- K3AuSe2 (R-3c): HSE06 cell volume per atom 35.6 Å³/atom; vs expt.: volume 34.49 Å³/atom (diffraction)
- Ni3O4 (C2/m): r2SCAN cell volume per atom 9.9 Å³/atom
- K2Cr3Cl2F6 (P21/c): r2SCAN+U cell volume per atom 17.6 Å³/atom; vs expt.: volume 17.41 Å³/atom (293 K, diffraction)
- HfIrAs (Pnma): r2SCAN cell volume per atom 16.3 Å³/atom
- CaSn(BO3)2 (R-3c): r2SCAN cell volume per atom 11.1 Å³/atom; vs expt.: CaSn(BO3)2 (R-3): volume 10.96 Å³/atom (diffraction)
- LuYPt2In (P42/mnm): r2SCAN cell volume per atom 21.4 Å³/atom
- ScAlCO (P63mc): r2SCAN+D4 cell volume per atom 11.5 Å³/atom; vs expt.: ScAlCO (R-3m): volume 11.55 Å³/atom (293 K, diffraction)
- MnRe2O8 (Cm): r2SCAN+U cell volume per atom 22.5 Å³/atom